GeSi4 (R3m) by MS2 -> calculated largest spacing between adjacent energy levels near the Fermi level 0.920 eV, calculated energy separation between the highest filled and lowest empty states 0.920 eV; vs observed: Si0.8Ge0.2 (alloy, amorphous): optical gap = 1.62 eV (film, hydrogenated (a-Si1-xGex:H), glow discharge)
HfSi3O8 (P2/m) by DFT (LDA) -> calculated largest spacing between adjacent energy levels near the Fermi level 1.611 eV, calculated energy separation between the highest filled and lowest empty states 1.611 eV
Mg₂Zn₂S₃Se (P3m1), ε_biaxial = +1.6%, strain plane (0001) in the ordered-cell basis by DFT-HSE06 -> calculated largest spacing between adjacent energy levels near the Fermi level 3.067 eV, calculated energy separation between the highest filled and lowest empty states 3.067 eV
Cs₂O (cesium oxide) (Pnnm) by DFT-PBEsol -> calculated largest spacing between adjacent energy levels near the Fermi level 0.975 eV, calculated energy separation between the highest filled and lowest empty states 0.975 eV; vs observed: Cs2O (R-3m): band gap = 2.0 eV (n-type)
SiO₂ (P6₃22), neutral interstitial lithium, 36-atom supercell by DFT-HSE06 -> calculated largest spacing between adjacent energy levels near the Fermi level 6.670 eV, calculated energy separation between the highest filled and lowest empty states 0.000 eV; vs observed: undoped SiO2 (amorphous, fused silica): band gap = 9.0 eV (298 K)
zinc-blende MgSe (F-43m), neutral Se-on-Mg antisite, 32-atom cell by DFT-PBEsol -> calculated largest spacing between adjacent energy levels near the Fermi level 1.501 eV, calculated energy separation between the highest filled and lowest empty states 1.501 eV; vs observed: undoped MgSe (zincblende, F-43m): band gap = 4.0 eV
In₃AlGa₂P₆ (indium aluminum gallium phosphide) (P31m) by PBE0 -> calculated largest spacing between adjacent energy levels near the Fermi level 2.659 eV, calculated energy separation between the highest filled and lowest empty states 2.659 eV
SiC (Cm) by DFT-PBEsol -> calculated largest spacing between adjacent energy levels near the Fermi level 1.890 eV, calculated energy separation between the highest filled and lowest empty states 1.890 eV; vs observed: SiC (4-layer polytype, P63mc): band gap = 3.27 eV (optical)
Ge3SSeTe (P3m1), neutral Te vacancy, 24-atom cell by HSE06@PBE -> calculated largest spacing between adjacent energy levels near the Fermi level 0.667 eV, calculated energy separation between the highest filled and lowest empty states 0.667 eV
elpasolite Cs₂LiLuCl₆ by HSE06@PBE -> calculated largest spacing between adjacent energy levels near the Fermi level 6.857 eV, calculated energy separation between the highest filled and lowest empty states 6.857 eV
In₄TeSeS₂ (P3m1), neutral vacant indium site (site 1 of 4), 32-atom supercell by vdW-DF-C09 -> calculated largest spacing between adjacent energy levels near the Fermi level 0.429 eV, calculated energy separation between the highest filled and lowest empty states 0.000 eV
PbBr₂ (lead bromide) (P3m1), neutral lead interstitial, 36-atom supercell by HSE03 -> calculated largest spacing between adjacent energy levels near the Fermi level 1.888 eV, calculated energy separation between the highest filled and lowest empty states 1.095 eV; vs observed: undoped PbBr2 (Pnma): band gap = 4.1 eV (8 K, two-photon excitation spectroscopy)
AlSe (aluminum selenide) (C2/m), neutral vacant aluminum site, 36-atom supercell by vdW-DF-C09 -> calculated largest spacing between adjacent energy levels near the Fermi level 1.236 eV, calculated energy separation between the highest filled and lowest empty states 0.000 eV
Y₂Sc₂AlN₅ (yttrium scandium aluminum nitride) (Cm), neutral aluminum-on-yttrium antisite (site 1 of 2), 30-atom supercell by DFT-r2SCAN -> calculated largest spacing between adjacent energy levels near the Fermi level 1.031 eV, calculated energy separation between the highest filled and lowest empty states 1.031 eV
Sb2Se2Te, Bi substituting for Te in a sheet, 1 in 7 by DFT-HSE06 (remark: doubtful: the k-mesh, or the interpolation on it, may be too coarse) -> calculated largest spacing between adjacent energy levels near the Fermi level 0.729 eV, total spin magnetic moment of the cell 1 μ_B, maximum site-projected spin moment 0.182 μ_B
ordered W₀.₅Mo₀.₅O₂ (P-6m2), neutral interstitial fluorine, 24-atom supercell by PBE+D3(BJ) (remark: doubtful: the cells may differ in a second way, such as a distortion that only some of them made, so their differences needn't come from the stated change) -> calculated largest spacing between adjacent energy levels near the Fermi level 0.263 eV